Computed values

Calculations on HgSbSe₂ [R3̄m] with DFT-PBE yield an energy of formation of -0.14 eV per atom. With revPBE+D3, we obtain for wurtzite ZnSe [P63mc] (remark: without LO-TO splitting) a top optical phonon of 226 cm⁻¹. Measurements on ZnSe (zinc blende, F-43m) find a highest zone-centre phonon of 205 cm⁻¹ (powder, 300 K, Raman scattering). Calculations on SnSi₃C₄ [P4̄3m] (at 8 GPa) with PET-OMat-S (machine-learned potential) yield a volume of 11.3 Å³ per atom. With WC, we obtain for AuIn [Pm-3m] (remark: doubtful: it includes the strain energy of another functional's geometry) an energy relative to the Cm structure of -15.66 meV/atom. With DFT (LDA), we obtain for Si₂N₂O [Cmc2₁] (+2% uniaxial strain along [100]) a theoretical band gap of 4.77 eV. Calculations on a 2D form of CdH₂O₂ with DFT-r2SCAN yield a lowest optical phonon at the zone centre (negative if imaginary) of 226.7 cm⁻¹. With DFT-PBEsol, we obtain for WSnO₅ [Cm] (+1.5% biaxial strain in the (001) plane) (remark: doubtful) a hole mass (harmonic mean over directions) of 5.880 m_e. With DFT-PBEsol, we obtain for InGa₂N₃ [Immm] a volume of 10.5 Å³ per atom. Calculations on cubic TiSrO₃ (at 1.5 GPa) with DFT-PBE (remark: doubtful) yield a hole mass (harmonic mean over directions) of 1.142 m_e. With DFT-PBE, we obtain for Sr2ZrPbO6 [P4/mmm] a volume of 15.3 Å³ per atom. With DFT-r2SCAN, we obtain for Sn₂CuAu [P3̄m1] a theoretical band gap of 0.00 eV. Calculations on CrFeCo4Ge2 [R-3m] (+2% biaxial strain in the (0001) plane) with DFT-PBE yield a net moment of 1.24 μB per atom. Calculations on WSSe [R3m] with GW (G₀W₀@PBE) yield a theoretical smallest direct gap of 2.268 eV. When WSSe (alloy, P63/mmc) is measured, the optical gap is 1.77 eV (1 layer, micro-photoluminescence peak). With DFT-PBEsol, we obtain for ZrHfBa₂O₆ [P4/mmm] (+1.5% uniaxial strain along [001]) a mean transverse strain of -0.294 %. With DFT-PBE, we obtain for SnGe [P6₃mc] a density of 5.324 g/cm³, a mean distance to the nearest neighbour of 2.683 Å, a lattice constant a of 4.382 Å, a lattice constant c of 7.177 Å and a shortest distance from Sn to another atom of 2.683 Å. Calculations on CuO [Fm3̄m] with DFT-PBE (remark: doubtful) yield a bulk modulus of 178 GPa.